* zirconium disulfide (ZrS2) [P-3m1], two-dimensional (2D) nanosheet, 2 layers thick: PBE+D3(BJ) CBM depth below vacuum 5.4 eV
* cadmium tin arsenide (CdSnAs2) [R-3m], In substituting for Sn, 1-in-7 replacement: optB88-vdW near-Fermi-level density of states (DOS, window half-width ≈ 0.4 eV) 0.516 states/eV per atom
* ordered Hf0.5Zr0.5O2, (001)-oriented film, ~7 Å thick ({100} of the parent tetragonal lattice): PBE E_vac − E_VBM 5.8 eV
* InGaNAs [Pmm2], Si substituting for As, (100) biaxial strain ε∥ = -2% (ordered-cell indexing), 25% Si: WC near-Fermi-level density of states (DOS, window half-width ≈ 0.4 eV) 0.168 states/eV per atom
* SnGeSSe3, two-dimensional (2D) nanosheet: HSE06 (remark: doubtful) E_vac − E_VBM 6.3 eV
* WMoGe2Si2 [C2/m]: PET-MAD-S 1.6 (machine-learned potential) volume per atom 14 Å3/atom
* CaAg [Cmcm]: PBE near-Fermi-level density of states (DOS, window half-width ≈ 0.2 eV) 0.581 states/eV per atom, average Fermi velocity 5.367 10⁵ m/s
* Ni3Al4(001) slab [C2/m], d_slab = 13.7 Å: WC (remark: doubtful: it includes the strain energy of another functional's geometry) surface energy per unit area 1.6 J/m2
* Si5C [I-4m2]: r2SCAN+rVV10 calculated bandgap energy 0.0 eV
* CoAuAl3(11-20) slab [P3m1], d_slab = 6.1 Å: LDA surface energy per unit area 1.7 J/m2
* FeSi-type rhodium germanide: PBE (remark: doubtful) near-Fermi-level density of states (DOS, window half-width ≈ 0.2 eV) 0.216 states/eV per atom
* GaAl2N3 [Cm], neutral vacancy on the Ga sublattice (site 1 of 2), periodic cell with 36 atoms: PBE average outward displacement of the defect's nearest neighbors 0.163 Å, maximum displacement of a host atom from its unrelaxed position 0.170 Å
* beta-germanium nitride(0001) slab [P63/m], d_slab = 6.2 Å: PBE surface energy per unit area 1.8 J/m2
* beta-TaNO(001) slab, d_slab = 7.7 Å: rSCAN CBM depth below vacuum 5.1 eV
* α-CsCl [Pm-3m]: vdW-DF-cx highest Γ-point phonon frequency of the simulation cell 130.2 cm-1
* ZrMoN2 [P-6], neutral vacancy on the Mo sublattice (site 2 of 3), periodic cell with 36 atoms: PBEsol near-Fermi-level density of states (DOS, window half-width ≈ 0.4 eV) 0.343 states/eV per atom
* GeSb2Te4, Bi substituting for Sb (site 1 of 2) in a sheet, 1 in 8: r2SCAN (remark: doubtful) E_vac − E_VBM 4.7 eV
* LuAgV4O12 [P-1], neutral O vacancy (site 6 of 6), 36-atom cell, from the pure elements: PBEsol formation enthalpy 4.2 eV
* BiSb3SeTe5 [R3m], N substituting for Se, 1-in-4 replacement: PBE+D3(BJ) substitution energy 2.5 eV
* zirconium trialuminide (ZrAl3) [C2/m], W substituting for Zr, 1-in-8 replacement: AM05 near-Fermi-level density of states (DOS, window half-width ≈ 0.4 eV) 0.310 states/eV per atom
* wurtzite magnesium telluride(11-20) slab, d_slab = 6.8 Å: PBEsol E_vac − E_VBM 5.8 eV
* In2GaS3, two-dimensional (2D) nanosheet: PET-MAD-S 1.6 (machine-learned potential) formation energy per atom -0.7 eV atom⁻¹
* MgNiF4 [Cmmm]: PBE (remark: doubtful) lowest optical phonon frequency at Γ (imaginary shown as negative) 80.79 cm-1
* Nb3CN2 [P-6m2], neutral vacancy on the N sublattice, supercell size: 24 atoms, reference: pure elements: PET-OMat-S (machine-learned potential) formation enthalpy 3.9 eV
* Pt3ZnS6 [Cmmm]: PBE density 7.475 g/cm3, mean nearest-neighbour distance 2.375 Å, a-axis length 8.563 Å, length of lattice vector b 11.82 Å, lattice parameter c 3.700 Å, average nearest-neighbor distance around S (CN = 3) 2.404 Å
* ordered Mg0.25Cd0.75Te [R3m], Ga substituting for Cd (site 2 of 3), 1-in-12 replacement: PBEsol a-axis length 4.589 Å, lattice parameter c 44.72 Å, mean dopant-site bond length (CN = 4) 2.764 Å, atomic volume change ΔΩ/Ω0 0.039 %
* rhombohedral CrCl3 [R-3], neutral Cl vacancy, 32-atom cell: rVV10 calculated largest energy gap near the Fermi level 0.826 eV, calculated HOMO-LUMO gap 0.000 eV; vs measured: undoped CrCl3 (R-3): optical gap = 1.76 eV (single crystal, low-temperature absorbance)
* LiI [Fm-3m], (110) surface, 6.3 Å film: HSE06@PBE E_vac − E_VBM 6.1 eV; vs measured: LiI (Fm-3m): ionisation energy = 7.3 eV (photoemission threshold)
* Ti3NbCN3(010) slab [Cm], d_slab = 4.5 Å: MACE-MPA-0 (machine-learned potential) surface energy per unit area 2.9 J/m2
* hexagonal gallium nitride(10-10) slab, d_slab = 5.6 Å: PBE+D4 E_vac − E_VBM 5.7 eV; vs measured: GaN (P63mc): ionisation energy = 7.5 eV (p-type; sum of electron affinity and band gap)
* Cd4Zn2SSe5 [P3m1], Mg substituting for Zn (site 2 of 2), 1-in-6 replacement: r2SCAN a-axis length 4.200 Å, lattice parameter c 20.75 Å, mean dopant-site bond length (CN = 4) 2.601 Å, atomic volume change ΔΩ/Ω0 0.757 %
* PdNiGeSi(100) slab [Pmn21], d_slab = 3.4 Å: SevenNet-0 (machine-learned potential) surface energy per unit area 0.9 J/m2